Benchmark for La5Pb3 (P63/mcm)

Formation energy: lab: -577 kJ/mol, or -0.748 eV/atom (formation enthalpy, 300 K, direct isoperibol calorimetry); -575.7 kJ/mol, or -0.7458 eV/atom (formation enthalpy, direct isoperibol calorimetry) | calculated: revPBE -0.545 eV/atom; r2SCAN+rVV10 -0.742 eV/atom; PBE -0.568 eV/atom; LDA -0.554 eV/atom; PET-MAD-S 1.6 (machine-learned potential) -0.746 eV/atom; r2SCAN -0.749 eV/atom; PBE+D3(BJ) -0.573 eV/atom